Task: estimate the GGA-PBE result for Sb3AlB2P6 (#157).
Answer: density 4.093 g cm⁻³, nearest-neighbor distance averaged over all atoms 2.221 Å, length of lattice vector a 6.246 Å, cell parameter along the c axis 7.201 Å and average distance from the Sb site to its 4 nearest neighbors 2.792 Å

Task: estimate the DFT-LDA result for TiGe (#216).
Answer: V/N 23.0 Å^3/atom

Task: estimate the r²SCAN result for Sc4YN5 (#12).
Answer: enthalpy of formation -2.14 eV per atom

Q: What does GGA-PBE give for SnTi2Ba3O9 (#123) (under an applied pressure of 8 GPa)?
A: The conduction-band effective mass is 0.65 m0.

When Ni2Si (P63/mmc) is measured, a = 3.797, c = 4.898 Å (NiAs type) and the density is 7.88 g/cm³ (θ, hexagonal, X-ray).
Q: What does GGA-PBEsol give for theta-Ni2Si?
A: The length of lattice vector a is 3.870 Å, the cell parameter along the c axis is 4.913 Å, the density is 7.582 g cm⁻³ and the nearest-neighbor distance averaged over all atoms is 2.308 Å.

Task: estimate the PBE0 result for Ge3Hf3N8 (#174).
Answer: calculated direct band gap 3.410 eV

Task: estimate the GGA-PBE result for PtSn2Te6 (#164) (remark: doubtful).
Answer: mean density of states in a window of roughly ±0.2 eV centred on EF 0.484 states/eV per atom

Q: What does GGA-PBEsol give for ordered Sc0.4In0.2Al0.4N (#166) (R-3m site ordering, fraction of unlike pairs = 0%)?
A: The length of lattice vector a is 3.089 Å, the cell parameter along the c axis is 37.54 Å, the density is 5.277 g cm⁻³ and the nearest-neighbor distance averaged over all atoms is 2.157 Å.

Task: estimate the PBE+D3(BJ) result for Li2SrSnS4 (I-42m) (+2.4% uniaxial strain along [100]) (remark: doubtful).
Answer: conduction-band effective mass 0.80 m0

In experiments on unstrained SiC (P3m1), the volume is 10.33 Å³/atom (diffraction).
Q: What does GGA-PBEsol give for 15R-SiC (#160) (biaxially strained by +0.75% in the (0001) plane)?
A: The V/N is 10.5 Å^3/atom.

Q: What does GW (G0W0 from PBE) give for Al2ScIn3N6 (#157)?
A: The calculated electronic band gap is 1.92 eV.

Experimentally, NaF (Fm-3m) has a band gap of 11.5 eV.
Task: estimate the WC+SOC result for rock-salt NaF (Fm-3m).
Answer: calculated electronic band gap 6.05 eV